{"compound": "monoclinic As2Sb2Se3Te3", "space_group": "Cm", "method": "PBE+D3(BJ)", "unit-cell edge length a [angstrom]": 6.971, "b [angstrom]": 4.027, "unit-cell edge length c [angstrom]": 19.07}
{"compound": "ReTe2", "space_group": "Pa-3", "method": "GGA-PBE", "unit-cell edge length a [angstrom]": 6.540, "density ρ [g/cc]": 10.48, "mean nearest-neighbour (NN) spacing [angstrom]": 2.695, "minimum distance between any two atoms [angstrom]": 2.695, "experiment": "ReTe2 (orthorhombic, Pbca): density = 9.712 g/cm³ (X-ray density)"}
{"compound": "Ta2NbN3", "space_group": "Amm2", "method": "GGA-PBEsol", "unit-cell edge length a [angstrom]": 2.868, "b [angstrom]": 2.929, "unit-cell edge length c [angstrom]": 15.22}
{"compound": "Ta3CN2", "space_group": "Amm2", "method": "GGA-PBEsol", "unit-cell edge length a [angstrom]": 2.911, "b [angstrom]": 9.155, "unit-cell edge length c [angstrom]": 5.171, "density ρ [g/cc]": 14.04, "mean nearest-neighbour (NN) spacing [angstrom]": 2.087, "minimum distance between any two atoms [angstrom]": 2.036}
{"compound": "GeC", "space_group": "P-6m2", "method": "rev-vdW-DF2", "unit-cell edge length a [angstrom]": 3.234, "unit-cell edge length c [angstrom]": 6.981, "density ρ [g/cc]": 4.446, "mean nearest-neighbour (NN) spacing [angstrom]": 1.867, "average layer-to-layer distance [angstrom]": 3.490}
{"compound": "monoclinic InAlAsBi", "space_group": "Cm", "method": "GGA-PBE", "unit-cell edge length a [angstrom]": 7.736, "b [angstrom]": 4.466, "unit-cell edge length c [angstrom]": 7.700, "density ρ [g/cc]": 5.640, "mean nearest-neighbour (NN) spacing [angstrom]": 2.607, "average distance from As to its 4 nearest neighbors [angstrom]": 2.659}
{"compound": "CuAu-ordered In0.5Ga0.5Sb", "method": "GGA-PBEsol", "unit-cell edge length a [angstrom]": 4.459, "unit-cell edge length c [angstrom]": 6.346, "density ρ [g/cc]": 5.634, "mean nearest-neighbour (NN) spacing [angstrom]": 2.706, "average distance from Ga to its 4 nearest neighbors [angstrom]": 2.675}
{"compound": "ZrSeS2", "system": "Ta substituting for Zr (next to 4 S and 4 Se) in a sheet, 1 in 8", "method": "r²SCAN", "unit-cell edge length a [angstrom]": 3.664, "b [angstrom]": 5.215, "thickness excluding van der Waals radii [angstrom]": 6.166, "average of the 8 shortest interatomic distances from the doping site [angstrom]": 2.630, "ΔA_atom/A_atom [%]": -2.383}
{"compound": "rock-salt silver chloride", "method": "GGA-PBE", "unit-cell edge length a [angstrom]": 5.605, "experiment": "a = 5.55 Å (cubic)"}
{"compound": "Fe", "space_group": "Fm-3m", "method": "GGA-PBEsol", "remark": "doubtful", "unit-cell edge length a [angstrom]": 3.402, "density ρ [g/cc]": 9.418, "mean nearest-neighbour (NN) spacing [angstrom]": 2.406, "minimum distance between any two atoms [angstrom]": 2.406, "experiment": "Fe (Fm-3m): a = 3.577 Å (nanostructure); Fe (Im-3m): density = 7.9 g/cm³ (99.95% pure)"}
{"compound": "wurtzite cadmium sulfide", "method": "GGA-PBEsol", "unit-cell edge length a [angstrom]": 4.131, "unit-cell edge length c [angstrom]": 6.721, "density ρ [g/cc]": 4.832, "mean nearest-neighbour (NN) spacing [angstrom]": 2.525, "minimum distance between any two atoms [angstrom]": 2.525, "experiment": "a = 4.135, c = 6.749 Å (hexagonal), density = 4.8261 g/cm³ (greenockite, X-ray)"}
{"compound": "trigonal TiSiC2", "space_group": "P3m1", "system": "substitutional Sb on the Si site (site 1 of 2), 1 of 8 replaced", "method": "r²SCAN", "unit-cell edge length a [angstrom]": 3.225, "unit-cell edge length c [angstrom]": 10.68, "average of the 4 shortest interatomic distances from the doping site [angstrom]": 2.105, "relative change in mean atomic volume [%]": 2.656}
{"compound": "trigonal TiZrHfN3", "space_group": "P3m1", "system": "substitutional W on the Ti site, 1 of 4 replaced", "method": "r²SCAN", "unit-cell edge length a [angstrom]": 3.167, "unit-cell edge length c [angstrom]": 7.659, "average of the 6 shortest interatomic distances from the doping site [angstrom]": 2.220, "relative change in mean atomic volume [%]": 0.114}
{"compound": "rhombohedral GST124 (GeSb2Te4)", "space_group": "R-3m", "method": "GGA-PBEsol", "unit-cell edge length a [angstrom]": 4.245, "unit-cell edge length c [angstrom]": 38.82, "experiment": "a = 4.252, c = 41.13 Å (21-layer polytype, powder, X-ray diffraction)"}
{"compound": "trigonal ordered Mg0.5Zn0.5Se", "space_group": "P3m1", "method": "GGA-PBEsol", "unit-cell edge length a [angstrom]": 4.086, "unit-cell edge length c [angstrom]": 6.711, "density ρ [g/cc]": 4.238, "mean nearest-neighbour (NN) spacing [angstrom]": 2.475, "average distance from Se to its 4 nearest neighbors [angstrom]": 2.508}
{"compound": "rhombohedral Bi2PbTe4", "space_group": "R3m", "method": "rev-vdW-DF2", "unit-cell edge length a [angstrom]": 4.469, "unit-cell edge length c [angstrom]": 42.37, "density ρ [g/cc]": 7.720, "mean nearest-neighbour (NN) spacing [angstrom]": 3.107, "average layer-to-layer distance [angstrom]": 14.12, "experiment": "Bi2PbTe4 (trigonal, R-3m): density = 7.92 g/cm³"}
{"compound": "trigonal Pt3TeSe5", "space_group": "P3m1", "system": "substitutional Sb on the Se site (site 2 of 5), 1 of 20 replaced", "method": "PBE+D3(BJ)", "unit-cell edge length a [angstrom]": 3.834, "unit-cell edge length c [angstrom]": 14.56, "average of the 3 shortest interatomic distances from the doping site [angstrom]": 2.653, "relative change in mean atomic volume [%]": 0.753}
{"compound": "hexagonal Bi3Na", "space_group": "P63/mmc", "method": "GGA-PBEsol", "unit-cell edge length a [angstrom]": 6.953, "unit-cell edge length c [angstrom]": 5.591, "density ρ [g/cc]": 9.222, "mean nearest-neighbour (NN) spacing [angstrom]": 3.438, "minimum distance between any two atoms [angstrom]": 3.434}
{"compound": "orthorhombic Sn2HfGeO8", "space_group": "Cmm2", "system": "substitutional Bi on the Sn site (site 1 of 2), 1 of 4 replaced", "method": "GGA-PBE", "unit-cell edge length a [angstrom]": 6.761, "b [angstrom]": 6.815, "unit-cell edge length c [angstrom]": 6.407, "average of the 6 shortest interatomic distances from the doping site [angstrom]": 2.224, "relative change in mean atomic volume [%]": 3.253}
{"compound": "InGaPSb", "space_group": "Pm", "system": "Pb substituting for In (site 1 of 2), 1 in 8", "method": "GGA-PBEsol", "unit-cell edge length a [angstrom]": 5.999, "b [angstrom]": 4.231, "unit-cell edge length c [angstrom]": 8.544, "average of the 4 shortest interatomic distances from the doping site [angstrom]": 2.800, "relative change in mean atomic volume [%]": 1.097}
{"compound": "tetragonal PbZnPd6", "space_group": "P4/mmm", "method": "r²SCAN", "unit-cell edge length a [angstrom]": 5.674, "unit-cell edge length c [angstrom]": 3.931}
{"compound": "tetragonal InAgTi2", "space_group": "P4mm", "method": "DFT-LDA", "unit-cell edge length a [angstrom]": 3.283, "unit-cell edge length c [angstrom]": 6.322, "density ρ [g/cc]": 7.760, "mean nearest-neighbour (NN) spacing [angstrom]": 2.775, "minimum distance between any two atoms [angstrom]": 2.722}
{"compound": "molybdenum disulfide (MoS2)", "system": "substitutional P on the S site in a sheet, 1 of 24 replaced", "method": "r²SCAN", "unit-cell edge length a [angstrom]": 3.196, "thickness excluding van der Waals radii [angstrom]": 3.095, "average of the 3 shortest interatomic distances from the doping site [angstrom]": 2.403, "ΔA_atom/A_atom [%]": 0.799}
{"compound": "orthorhombic ordered Hf0.75Ti0.25O2", "space_group": "Fmm2", "system": "substitutional La on the Hf site (4-fold site), 1 of 6 replaced", "method": "GGA-PBEsol", "unit-cell edge length a [angstrom]": 7.448, "b [angstrom]": 6.966, "unit-cell edge length c [angstrom]": 10.45, "average of the 4 shortest interatomic distances from the doping site [angstrom]": 2.350, "relative change in mean atomic volume [%]": 5.923}
{"compound": "monoclinic AlIn4AsSb4", "space_group": "Cm", "system": "substitutional Cd on the In site (site 1 of 4), 1 of 12 replaced", "method": "r²SCAN", "unit-cell edge length a [angstrom]": 7.795, "b [angstrom]": 4.521, "unit-cell edge length c [angstrom]": 18.67, "average of the 4 shortest interatomic distances from the doping site [angstrom]": 2.784, "relative change in mean atomic volume [%]": -0.530}
{"compound": "MgCu2-type Al2Sc", "system": "substitutional Hf on the Sc site, 1 of 8 replaced", "method": "r²SCAN", "unit-cell edge length a [angstrom]": 7.537, "average of the 16 shortest interatomic distances from the doping site [angstrom]": 3.144, "relative change in mean atomic volume [%]": -0.761}
{"compound": "alpha-PbF2", "space_group": "Pnma", "system": "Bi substituting for Pb, 1 in 8", "method": "GGA-PBE", "unit-cell edge length a [angstrom]": 6.579, "b [angstrom]": 3.954, "unit-cell edge length c [angstrom]": 7.826, "average of the 7 shortest interatomic distances from the doping site [angstrom]": 2.421, "relative change in mean atomic volume [%]": 0.341}
{"compound": "CuAl3", "space_group": "P-3m1", "method": "GGA-PBEsol", "unit-cell edge length a [angstrom]": 2.796, "unit-cell edge length c [angstrom]": 8.724}
{"compound": "cubic carbon (C)", "space_group": "Ia-3", "method": "GGA-PBEsol", "unit-cell edge length a [angstrom]": 4.445, "density ρ [g/cc]": 3.633, "mean nearest-neighbour (NN) spacing [angstrom]": 1.453, "minimum pair distance r_min (H atoms omitted) [angstrom]": 1.453, "experiment": "C (phase not stated): density = 3.52 g/cm³ (denser of two forms listed)"}
{"compound": "trigonal ordered Cd0.5Hg0.5Te", "space_group": "P3m1", "method": "GGA-PBEsol", "unit-cell edge length a [angstrom]": 4.592, "unit-cell edge length c [angstrom]": 7.525, "density ρ [g/cc]": 6.865, "mean nearest-neighbour (NN) spacing [angstrom]": 2.813, "minimum distance between any two atoms [angstrom]": 2.810}
{"compound": "hexagonal CdCu2Li", "space_group": "P63/mmc", "method": "GGA-PBEsol", "unit-cell edge length a [angstrom]": 4.220, "unit-cell edge length c [angstrom]": 7.581, "density ρ [g/cc]": 7.001, "mean nearest-neighbour (NN) spacing [angstrom]": 2.495, "minimum distance between any two atoms [angstrom]": 2.442}
{"compound": "RuCoAl2", "space_group": "I4/mmm", "method": "GGA-PBEsol", "unit-cell edge length a [angstrom]": 4.103, "unit-cell edge length c [angstrom]": 11.68}